Q: What does PBE give for a (110)-oriented tetragonal PtNiGeSi surface (P4mm, No. 99) (7.0-Å-thick slab)?
A: The work function is 4.76 eV.

Task: estimate the PBE result for a free-standing 2D crystal of monoclinic TiSnSSe3 (Pm, No. 6) (layer count 3).
Answer: work function 5.70 eV

When Ga (Cmce) is measured, the work function is 4.19 eV.
Task: estimate the PBEsol result for the (010) surface of Ga (Cmce) (11.5 Å film).
Answer: work function 4.51 eV

Experimentally, NbN (phase not stated) has a work function of 3.92 eV.
Task: estimate the PBE result for the (11-20) surface of WC-type NbN (P-6m2) (5.9 Å film).
Answer: work function 4.00 eV

Task: estimate the PBE result for a neutral W vacancy (next to 6 S) in a sheet of W3S5Te (27 atoms per supercell) (remark: doubtful).
Answer: work function 4.64 eV

Q: What does PBE give for the (111) surface of delta-TiH2 (Fm-3m) (17.9 Å film)?
A: The work function is 4.14 eV.

Task: estimate the r²SCAN result for a free-standing 2D crystal of ZrTiTe2P.
Answer: work function 5.09 eV

Q: What does revPBE+SOC give for a (0001)-oriented hexagonal Pt2Si3 surface (P63/mmc, No. 194) (18.2-Å-thick slab)?
A: The work function is 4.18 eV.

Task: estimate the PBE result for a (001) surface slab of Ta2VC3 (~14 Å thick ({110} of the parent cubic lattice)).
Answer: work function 4.01 eV

Q: What does PW91 give for a (110)-oriented cubic Li2MgTl surface (Fm-3m, No. 225) (9.4-Å-thick slab)?
A: The work function is 3.45 eV.

Experiment gives C (graphene, P63/mmc) a work function of 4.5 eV (monolayer, UPS).
Q: What does LDA give for a free-standing 2D crystal of 3R graphite (carbon) (layer count 2)?
A: The work function is 4.53 eV.

Measurements on the (001) surface of Ta (Im-3m) find a work function of 4.15 eV (single crystal, (001) face).
Task: estimate the PBE result for a (001)-oriented cubic elemental tantalum surface (Im-3m, No. 229) (6.6-Å-thick slab).
Answer: work function 3.87 eV

Task: estimate the PBEsol+D3(BJ) result for Cd substituting for In in a sheet of InGaO2 (11.1% Cd) (remark: doubtful).
Answer: work function 5.33 eV

Q: What does PBE give for a (11-20) surface slab of tantalum(III) nitride (thickness: approx. 10 Å)?
A: The work function is 4.43 eV.

Task: estimate the vdW-DF-cx result for the (001) surface of FeCo4 (Immm) (6.3 Å film).
Answer: work function 4.13 eV

Q: What does LDA give for substitutional Sn on the Bi site in a sheet of BiSbSeTe2 (1/4 substitution)?
A: The work function is 4.91 eV.

Q: What does LDA give for a (10-10)-oriented trigonal Co2NiSi6 surface (P-3m1, No. 164) (6.5-Å-thick slab)?
A: The work function is 5.08 eV.

Task: estimate the PBEsol result for a (11-20)-oriented trigonal NbWMo surface (P3m1, No. 156) (6.7-Å-thick slab).
Answer: work function 4.72 eV

In experiments on the (001) surface of Ir (Fm-3m), the work function is 5.67 eV (fcc, single crystal, (001) face).
Q: What does PBE give for the (001) surface of fcc Ir (Fm-3m) (3.8 Å film)?
A: The work function is 5.74 eV.

Q: What does AM05 give for a sheet of HfMo2S6?
A: The work function is 5.39 eV.

In the lab, CuO (C2/c) shows a work function of 5.34 eV (photoemission).
Task: estimate the LDA result for the (101) surface of CuO (P42/mmc) (7.5 Å film).
Answer: work function 5.68 eV

Q: What does LDA give for a (11-20)-oriented rhombohedral Ge2SiC surface (R3m, No. 160) (7.1-Å-thick slab)?
A: The work function is 4.74 eV.

Task: estimate the PBEsol result for a (11-20)-oriented trigonal Si2CGe surface (P3m1, No. 156) (5.2-Å-thick slab).
Answer: work function 4.55 eV

Q: What does LDA give for a (110)-oriented tetragonal HfZr2CN2 surface (I4mm, No. 107) (4.6-Å-thick slab)?
A: The work function is 2.61 eV.